When Cs2SrIrO6 in Fm-3m is calculated with hybrid DFT (HSE06), the maximum absolute local magnetic moment on Ir (atomic-sphere integration) is 0.41 μ_B.

When rhombohedral Fe-I boracite (Fe3B7O13I) is calculated with hybrid DFT (HSE06), the maximum absolute local magnetic moment on Fe (atomic-sphere integration) is 3.41 μ_B.

We ran hybrid DFT (HSE06) on CeTaO4 in I41/a and found that its maximum absolute local magnetic moment on Ce (atomic-sphere integration) is 0.95 μ_B.

When Fr2CuO2 in I4/mmm is calculated with hybrid DFT (HSE06), the maximum absolute local magnetic moment on Cu (atomic-sphere integration) is 0.36 μ_B and the maximum absolute local magnetic moment on O (atomic-sphere integration) is 0.32 μ_B.

When NH4V(NH3)O(PO4) in P21 is calculated with hybrid DFT (HSE06), the maximum absolute local magnetic moment on V (atomic-sphere integration) is 0.71 μ_B and the maximum absolute local magnetic moment on O (atomic-sphere integration) is 0.10 μ_B.

When Rb4NaCr3Br12 in Im-3m is calculated with hybrid DFT (HSE06), the maximum absolute local magnetic moment on Cr (atomic-sphere integration) is 3.37 μ_B.

We ran hybrid DFT (HSE06) on Fr2WOCl5 in I4mm and found that its maximum absolute local magnetic moment on W (atomic-sphere integration) is 0.31 μ_B.

When NaCaMnO4 in Cmcm is calculated with hybrid DFT (HSE06), the maximum absolute local magnetic moment on Mn (atomic-sphere integration) is 1.53 μ_B.

We ran hybrid DFT (HSE06) on Ba4YIr3O12 in C2/m and found that its maximum absolute local magnetic moment on Ir (atomic-sphere integration) is 0.61 μ_B and its maximum absolute local magnetic moment on O (atomic-sphere integration) is 0.13 μ_B.

When Mn3FeNb8O24 in P2 is calculated with hybrid DFT (HSE06), the maximum absolute local magnetic moment on Mn (atomic-sphere integration) is 4.23 μ_B and the maximum absolute local magnetic moment on Fe (atomic-sphere integration) is 3.50 μ_B.

We ran hybrid DFT (HSE06) on Li4Ni2OF7 in Cm and found that its maximum absolute local magnetic moment on Ni (atomic-sphere integration) is 1.79 μ_B and its maximum absolute local magnetic moment on O (atomic-sphere integration) is 0.76 μ_B.

When Rb3Cu2NiBr8 in P21/m is calculated with hybrid DFT (HSE06), the maximum absolute local magnetic moment on Ni (atomic-sphere integration) is 1.62 μ_B and the maximum absolute local magnetic moment on Cu (atomic-sphere integration) is 0.28 μ_B.

We ran hybrid DFT (HSE06) on CaMn3(CO3)4 in R32 and found that its maximum absolute local magnetic moment on Mn (atomic-sphere integration) is 4.26 μ_B.

We ran hybrid DFT (HSE06) on VIBr in P21/m and found that its maximum absolute local magnetic moment on V (atomic-sphere integration) is 2.60 μ_B.

When AgIr2F11 in I4/mcm is calculated with hybrid DFT (HSE06), the maximum absolute local magnetic moment on Ir (atomic-sphere integration) is 0.92 μ_B and the maximum absolute local magnetic moment on F (atomic-sphere integration) is 0.11 μ_B.

We ran hybrid DFT (HSE06) on BaFe2Nb4O14 in P-1 and found that its maximum absolute local magnetic moment on Fe (atomic-sphere integration) is 4.05 μ_B.

We ran hybrid DFT (HSE06) on CeV3(BO3)4 in R32 and found that its maximum absolute local magnetic moment on V (atomic-sphere integration) is 1.55 μ_B and its maximum absolute local magnetic moment on Ce (atomic-sphere integration) is 0.95 μ_B.

We ran hybrid DFT (HSE06) on Na2UV2O6 in C2/m and found that its maximum absolute local magnetic moment on V (atomic-sphere integration) is 1.84 μ_B and its maximum absolute local magnetic moment on U (atomic-sphere integration) is 1.02 μ_B.

We ran hybrid DFT (HSE06) on MnIn2I8 in C2/m and found that its maximum absolute local magnetic moment on Mn (atomic-sphere integration) is 4.63 μ_B.

Measurements on Ni2SiO4 (Pnma) find an ordered moment of 2.08 μB (for Ni, 2 K, neutron powder diffraction). When Ni2SiO4 in Pnma is calculated with hybrid DFT (HSE06), the maximum absolute local magnetic moment on Ni (atomic-sphere integration) is 1.73 μ_B and the maximum absolute local magnetic moment on O (atomic-sphere integration) is 0.10 μ_B.

When LaMn2AmO6 in Pmc21 is calculated with hybrid DFT (HSE06), the maximum absolute local magnetic moment on Am (atomic-sphere integration) is 5.43 μ_B and the maximum absolute local magnetic moment on Mn (atomic-sphere integration) is 3.33 μ_B.

We ran hybrid DFT (HSE06) on Ba7Rh(BO3)6 in R-3 and found that its maximum absolute local magnetic moment on Rh (atomic-sphere integration) is 0.58 μ_B.

We ran hybrid DFT (HSE06) on Ga2V2O7 in C2/c and found that its maximum absolute local magnetic moment on V (atomic-sphere integration) is 0.75 μ_B.

When Fe4O3F5 in Cmcm is calculated with hybrid DFT (HSE06), the maximum absolute local magnetic moment on Fe (atomic-sphere integration) is 3.97 μ_B and the maximum absolute local magnetic moment on O (atomic-sphere integration) is 0.19 μ_B.